At the SevenNet-l3i5 (machine-learned potential) level, FeCo₄Ni₈ (C2/m) (at 6 GPa) shows a V/N of 10.5 Å³/atom.
At the GGA-PBEsol level, SnGe5Se3TeS2 (Cm) shows a V/N of 22.5 Å³/atom.
At the LDA level, TiMoS₂Se₂ (P3m1) (+1.5% uniaxial strain along [11-20]) shows a V/N of 18.8 Å³/atom.
At the MS0 level, chalcopyrite copper gallium telluride shows a V/N of 26.8 Å³/atom.
At the r²SCAN level, TaSi₆CGe₆ (Cm) shows a V/N of 19.8 Å³/atom.
At the PET-OMAD-S (machine-learned potential) level, Ag₁₂CuIn₃ (P4/mmm) (-1.2% uniaxial strain along [110]) shows a V/N of 17.1 Å³/atom.
According to LAK, Tl2LiAlH6 (Fm-3m) has a V/N of 13.1 Å³/atom.
According to HSE12, cubic HfO2 (Fm-3m) has a V/N of 10.7 Å³/atom. Experimentally, it has a volume of 11.15 Å³/atom (diffraction).
At the GGA-PBEsol level, Ni₆AlTe₂ (I4mm) (+1.5% uniaxial strain along [001]) shows a V/N of 14.1 Å³/atom.
According to GGA-PBEsol, TaCu (R3̄m) has a V/N of 15.1 Å³/atom.
At the r²SCAN level, Ti2Rh2ZnCu (C2/m) shows a V/N of 14.6 Å³/atom.
At the GGA-PBEsol level, RhC₆N₆H₃ (P3̄1m) (+1.2% biaxial strain in the (0001) plane) shows a V/N of 13.9 Å³/atom.
According to AM05, La₂PdNiPb₂ (P6̄m2) has a V/N of 24.0 Å³/atom.
According to LDA, SrPdSn₃ (I4mm) has a V/N of 24.9 Å³/atom. In experiments on it, the volume is 25.77 Å³/atom (diffraction).
According to GGA-PBEsol, zirconium tritelluride (P4/nmm) has a V/N of 27.7 Å³/atom. In the lab, ZrTe3 (P21/m) shows a volume of 28.95 Å³/atom (293 K, diffraction).
According to MACE-MPA-0 (machine-learned potential), TaNbSe₅ (C2/m) has a V/N of 28.3 Å³/atom.
At the optB88-vdW level, KAg₂PS₄ (I4̄2m) shows a V/N of 22.9 Å³/atom. When KAg2PS4 (I-42m) is measured, the volume is 22.56 Å³/atom (diffraction).
At the PET-MAD-S 1.6+D3(BJ) (machine-learned potential) level, NaInSe₂ (I4̄2d) shows a V/N of 29.5 Å³/atom. Experimentally, NaInSe2 (R-3m) has a volume of 23.79 Å³/atom (diffraction).
According to GFN1-xTB (tight binding), beta-tungsten has a V/N of 17.7 Å³/atom. Measurements on W (Pm-3n) find a volume of 16.42 Å³/atom (diffraction).
According to HSE06+D3(BJ), HfMoSe₄ (Cm) has a V/N of 20.7 Å³/atom.
According to HSE, La₄SbS₇ (P4̄m2) has a V/N of 23.5 Å³/atom.
At the PET-OMat-S (machine-learned potential) level, BaHg₂BiSb (P2₁/m) shows a V/N of 33.2 Å³/atom.
According to r2SCAN+D3(BJ), TaMo₃Se₈ (P6̄m2) has a V/N of 20.9 Å³/atom.
At the LDA level, scandium nitride (P6̄m2) shows a V/N of 11.1 Å³/atom. Measurements on ScN (Fm-3m) find a volume of 11.46 Å³/atom (diffraction).
At the PET-MAD-S 1.6 (machine-learned potential) level, Ta₂W₃Mo₂ (R3̄m) (-1% biaxial strain in the (0001) plane) shows a V/N of 16.2 Å³/atom.
According to EAM (force field), Ni3Ag2PtCu9 (Cm) has a V/N of 12.7 Å³/atom.
According to rigid-ion Morse (force field), post-perovskite alumina (at 3 GPa) has a V/N of 8.0 Å³/atom. In the lab, Al2O3 (R-3c) at ambient pressure shows a volume of 8.47 Å³/atom (diffraction).
At the LDA level, CaIn2Bi2 (P63/mmc) shows a V/N of 32.5 Å³/atom.
At the HSE06+D3(BJ) level, TiSe2 (R-3m) shows a V/N of 22.2 Å³/atom. In experiments on TiSe2 (P-3m1), the volume is 21.80 Å³/atom (diffraction).
At the PBEsol+D3(BJ) level, B1 sodium fluoride (+0.8% biaxial strain in the (001) plane) shows a V/N of 12.1 Å³/atom. Measurements on unstrained NaF (Fm-3m) find a volume of 12.49 Å³/atom (341 K, diffraction).
At the HSE level, Ta₂Se₃ (P2₁/m) (+1.5% uniaxial strain along [100]) shows a V/N of 20.1 Å³/atom.
According to GGA-PBEsol, V₂B (I4/mcm) (at 10 GPa) has a V/N of 9.9 Å³/atom.